Simulation summary

When anatase-type SnO2 in I41/amd is calculated with SCAN+rVV10, the volume is 13.5 Å³ per atom. Experiment gives SnO2 (P42/mnm) a volume of 11.91 Å³/atom (diffraction).
We ran r2SCAN+D3(BJ) on Fr$_2$KI$_3$ (francium potassium iodide) in P$\bar{3}$m1 and found that its volume is 54.4 Å³ per atom.
We ran GFN1-xTB (tight binding) on WGe$_5$C$_6$ in C222 (12 GPa) and found that its volume is 12.1 Å³ per atom.
When Sr2ZnNBi in P21/m is calculated with PET-OMAD-S+D3(BJ) (machine-learned potential), the volume is 23.9 Å³ per atom.
When TaAu$_4$ intermetallic in I4/m is calculated with AM05, the volume is 16.8 Å³ per atom.
We ran HISS on Zn$_2$HgSe$_3$ (zinc mercury selenide) in I2$_1$2$_1$2$_1$ and found that its volume is 22.1 Å³ per atom.
When Sn in Fmmm is calculated with r²SCAN, the volume is 27.3 Å³ per atom. As measured, Sn (I41/amd) has a volume of 27.05 Å³/atom (diffraction).
When CuF$_3$ (copper fluoride) in C2/m (-0.8% equibiaxial strain in (001)) is calculated with PET-OMat-S+D3(BJ) (machine-learned potential), the volume is 12.4 Å³ per atom.
When WB$_2$ (tungsten boride) in R$\bar{3}$m is calculated with r²SCAN, the volume is 9.6 Å³ per atom. Experiment gives WB2 (P6/mmm) a volume of 8.03 Å³/atom (diffraction).
When Ga6ScAlO12 in R-3 is calculated with GFN1-xTB (tight binding), the volume is 10.6 Å³ per atom.
When In$_2$SSe$_2$ in R$\bar{3}$m is calculated with LDA, the volume is 23.1 Å³ per atom.
We ran HSE03 on Ru$_2$PtAl$_3$ intermetallic in Cmmm (4.5 GPa) and found that its volume is 13.1 Å³ per atom.
When chalcopyrite MgSiAs$_2$ is calculated with LDA, the volume is 22.9 Å³ per atom.
We ran r2SCAN+rVV10 on Ti$_2$SnPtS$_8$ (titanium tin platinum sulfide) in P3m1 and found that its volume is 20.3 Å³ per atom.
When Ti2Co in I4/mmm is calculated with N12, the volume is 13.8 Å³ per atom. When Ti2Co (Fd-3m) is measured, the volume is 12.70 Å³/atom (diffraction).
When CsCl-type FeAl is calculated with GGA-PBEsol, the volume is 11.5 Å³ per atom. As measured, it has a volume of 12.32 Å³/atom (diffraction).
When PdMn7 in Fm-3m (-1% biaxial strain in the (001) plane) is calculated with GGA-PBEsol (remark: doubtful), the volume is 11.1 Å³ per atom.
We ran SCAN on KTlHfF6 in P312 and found that its volume is 19.2 Å³ per atom.
We ran r²SCAN on Rb$_2$In$_4$IClBr$_4$ in Cmmm and found that its volume is 38.9 Å³ per atom.
We ran GGA-PBEsol on Ag$_2$ZnPbS$_4$ (silver zinc lead sulfide) in I$\bar{4}$ (-0.5% equibiaxial strain in (001)) and found that its volume is 22.9 Å³ per atom.
We ran GGA-PBEsol on InAl$_2$NP$_2$ in I$\bar{4}$m2 (under uniaxial strain of -1.5% in the [001] direction) and found that its volume is 17.5 Å³ per atom.
When ordered Zr$_{0.5}$Ti$_{0.5}$ in P$\bar{3}$m1 (4/4 superlattice) is calculated with PET-OMat-S (machine-learned potential), the volume is 20.4 Å³ per atom.
We ran GGA-PBEsol on MgGaAlS2Te2 in P1 and found that its volume is 26.7 Å³ per atom.
We ran GGA-PBEsol on Y2Ge2O7 in C2/m and found that its volume is 14.0 Å³ per atom. In the lab, Y2Ge2O7 (P41212) shows a volume of 13.02 Å³/atom (diffraction).